| Compound | Symmetry | Case | Theory | Remark | Result | observed |
|---|---|---|---|---|---|---|
| monoclinic Ni2Pd4Ge2Si | Pm | - | DFT-r2SCAN | - | density of states N(E) averaged over approximately E_F ± 0.2 eV 0.238 states/eV per atom | - |
| rhombohedral LuGa2AlO6 | R3 | ordered R3 structure with 46% unlike-atom pairs | DFT-PBE | - | mean atomic volume 10.5 Å³ per atom | - |
| rhombohedral Ge3Sn | R3m | - | DFT-PBEsol | doubtful: it includes the strain energy of another functional's geometry | E_form 0.06 eV/atom | - |
| lithium formate monohydrate (LiCH3O3) | - | - | PBEsol+D3 | - | calculated E_g^dir 5.203 eV | - |
| orthorhombic ScNbH2 | Pmmm | under uniaxial strain of +0.8% in the [100] direction | DFT-PBE | - | mean atomic volume 11.7 Å³ per atom | - |
| monoclinic HfGe2SiO8 | Pm | (001) plane strained biaxially by +1.6% | DFT (LDA) | - | calculated E_g^dir 1.704 eV | - |
| rhombohedral MgCd2Zn2S5 | R3m | - | DFT-PBE | - | electron effective mass 0.17 m_e | - |
| monoclinic Hf5CN4 | C2/m | - | PET-MAD-S 1.6 (machine-learned potential) | - | compression modulus 224 GPa | - |
| orthorhombic GeSiO4 | Pmmm | - | MACE-MPA-0 (machine-learned potential) | - | mean atomic volume 8.9 Å³ per atom | - |
| FeB-type TiSi | - | - | DFT-r2SCAN | - | density of states N(E) averaged over approximately E_F ± 0.4 eV 0.359 states/eV per atom | - |
| monoclinic InGaO3 | C2/m | (010) plane strained biaxially by +1.5% | DFT-PBEsol | - | mean atomic volume 12.6 Å³ per atom | unstrained InGaO3 (P63/mmc): volume 11.42 Å³/atom (diffraction) |
| rhombohedral InGaSe2Te | R3m | under 3 GPa pressure | PBE+D3(BJ) | - | relative volume variation -5.448 % | - |